[DFT (PBE)] Eu2AlF7 in C2/m: site magnetic moment (max.) = 6.70 μB, magnetization = 1.00 T, energy by which FM order is favored over the best competing order = 0.0 meV per magnetic atom
[r2SCAN meta-GGA] Tc2FeSi in Fm-3m: site magnetic moment (max.) = 2.64 μB, magnetization = 0.00 T, absolute DOS spin polarization at E_F = 0.0 %, energy by which FM order is favored over the best competing order = -17 meV per magnetic atom
[r2SCAN+U] CoFe2RuO6 in R3: site magnetic moment (max.) = 3.88 μB, magnetization = 0.57 T, absolute DOS spin polarization at E_F = 100 %, energy by which FM order is favored over the best competing order = -55.7 meV per magnetic atom
[r2SCAN meta-GGA] C15 ScFe2: site magnetic moment (max.) = 2.46 μB, magnetization = 0.89 T, absolute DOS spin polarization at E_F = 30 %, energy by which FM order is favored over the best competing order = 100 meV per magnetic atom [observed: ScFe2 (P63/mmc): net moment = 0.773 μB/atom (at 4 K, from magnetisation isotherms, on a powder)]
[r2SCAN meta-GGA] UPdSn in P63/mmc: site magnetic moment (max.) = 2.49 μB, magnetization = 0.00 T, absolute DOS spin polarization at E_F = 0.0 %, energy by which FM order is favored over the best competing order = -27 meV per magnetic atom [observed: UPdSn (antiferromagnetic phase, P63mc): ordered moment = 2 μB (for U)]
[r2SCAN meta-GGA] Mn4Co3Al in Amm2: site magnetic moment (max.) = 3.36 μB, magnetization = 1.20 T, absolute DOS spin polarization at E_F = 99 %, energy by which FM order is favored over the best competing order = -142 meV per magnetic atom
[DFT (PBEsol)] Ni3In in Pm-3m: site magnetic moment (max.) = 0.25 μB, magnetization = 0.16 T, absolute DOS spin polarization at E_F = 63 %, energy by which FM order is favored over the best competing order = 5 meV per magnetic atom
[r2SCAN+U] CoGeF8 in P-43m (remark: the magnetic order is undecided): site magnetic moment (max.) = 3.18 μB, magnetization = 0.37 T, energy by which FM order is favored over the best competing order = 0.0 meV per magnetic atom
[r2SCAN meta-GGA] Gd2PtAs2 in P63/mmc: site magnetic moment (max.) = 7.04 μB, magnetization = 0.00 T, absolute DOS spin polarization at E_F = 0.0 %, energy by which FM order is favored over the best competing order = -2 meV per magnetic atom
[r2SCAN meta-GGA] Fe2O3 (diiron trioxide) in Cm: site magnetic moment (max.) = 3.79 μB, magnetization = 0.53 T, energy by which FM order is favored over the best competing order = -369 meV per magnetic atom [observed: Fe2O3 (cubic spinel, Fd-3m): saturation magnetisation = 0.503 T (approximate, acicular particles); Fe2O3 (α, R-3c): ordered moment = 4.9 μB (for Fe, 4.2 K)]
[r2SCAN+rVV10] Cs2VI6 in I4/mmm: site magnetic moment (max.) = 1.31 μB, magnetization = 0.03 T, energy by which FM order is favored over the best competing order = 7 meV per magnetic atom
[r2SCAN+rVV10] Ca2Cu3O4Br2 in I4/mmm: site magnetic moment (max.) = 0.66 μB
[r2SCAN+U] h-MnScO3: site magnetic moment (max.) = 3.24 μB, magnetization = 0.28 T, energy by which FM order is favored over the best competing order = -61 meV per magnetic atom [observed: ordered moment = 4 μB (hexagonal, for Mn, 4.2 K, approximate)]
[r2SCAN+U] Ca4UO5 in I4/m: site magnetic moment (max.) = 2.44 μB, magnetization = 0.00 T, absolute DOS spin polarization at E_F = 0.0 %, energy by which FM order is favored over the best competing order = -10 meV per magnetic atom
[r2SCAN+U] MgCoFe4O8 in F-43m: site magnetic moment (max.) = 4.02 μB, magnetization = 1.31 T, energy by which FM order is favored over the best competing order = -55 meV per magnetic atom
[r2SCAN meta-GGA] GdRuPO in P4/nmm: site magnetic moment (max.) = 6.85 μB, magnetization = 0.00 T, absolute DOS spin polarization at E_F = 0.0 %, energy by which FM order is favored over the best competing order = -6 meV per magnetic atom
[r2SCAN+U] ZnMn4O8 in Cm: site magnetic moment (max.) = 4.03 μB, magnetization = 0.00 T, energy by which FM order is favored over the best competing order = -3 meV per magnetic atom
[r2SCAN+U] MnTaO3F in Cc: site magnetic moment (max.) = 4.10 μB, magnetization = 0.00 T, energy by which FM order is favored over the best competing order = -23.6 meV per magnetic atom
[r2SCAN meta-GGA] RbMo3O8 in P-3m1: site magnetic moment (max.) = 1.38 μB, magnetization = 0.00 T, energy by which FM order is favored over the best competing order = -61 meV per magnetic atom
[r2SCAN meta-GGA] CuNiF4 in P21/c: site magnetic moment (max.) = 1.69 μB, magnetization = 0.00 T, energy by which FM order is favored over the best competing order = -29 meV per magnetic atom
[DFT (PBE)] YTiGe in P4/nmm: site magnetic moment (max.) = 0.36 μB, magnetization = 0.04 T, absolute DOS spin polarization at E_F = 25 %, energy by which FM order is favored over the best competing order = 5 meV per magnetic atom
[r2SCAN+U+rVV10] V6O5F2 in R-3m: site magnetic moment (max.) = 2.19 μB, magnetization = 0.00 T
[r2SCAN+U] NaCuMnO4 in C2/m (remark: the magnetic order is undecided): site magnetic moment (max.) = 2.61 μB, magnetization = 0.15 T, energy by which FM order is favored over the best competing order = -29 meV per magnetic atom
[r2SCAN+U] Li2Ni2TeO6 in Cm: site magnetic moment (max.) = 1.68 μB, magnetization = 0.00 T, energy by which FM order is favored over the best competing order = -4 meV per magnetic atom
[r2SCAN meta-GGA] TiNiIn2 in Cmcm: site magnetic moment (max.) = 0.52 μB, magnetization = 0.00 T, absolute DOS spin polarization at E_F = 0.0 %, energy by which FM order is favored over the best competing order = -7 meV per magnetic atom
[r2SCAN meta-GGA] ordered VI0.5Br1.5 in Pc: site magnetic moment (max.) = 2.59 μB, magnetization = 0.44 T, energy by which FM order is favored over the best competing order = 4.7 meV per magnetic atom
[r2SCAN+U] K2MnPdCl6 in P21/c: site magnetic moment (max.) = 4.53 μB, magnetization = 0.33 T
[r2SCAN meta-GGA] Cs4Rb3Ni2F11 in I4/mmm: site magnetic moment (max.) = 1.69 μB, magnetization = 0.00 T, energy by which FM order is favored over the best competing order = -77 meV per magnetic atom
[DFT (PBEsol)] Cr3GeN in P-421m (remark: the magnetic order is undecided): site magnetic moment (max.) = 0.41 μB, magnetization = 0.10 T, absolute DOS spin polarization at E_F = 15 %
[r2SCAN+rVV10] MnAlSb2O6 in P-1: site magnetic moment (max.) = 3.21 μB, energy by which FM order is favored over the best competing order = -28.8 meV per magnetic atom
[r2SCAN+rVV10] CdMnGa4S8 in P-4: site magnetic moment (max.) = 4.21 μB, magnetization = 0.00 T, energy by which FM order is favored over the best competing order = -5 meV per magnetic atom
[r2SCAN+U] K4VBr6 in Im-3m (remark: the magnetic order is undecided): site magnetic moment (max.) = 2.61 μB, magnetization = 0.00 T, energy by which FM order is favored over the best competing order = 0.0 meV per magnetic atom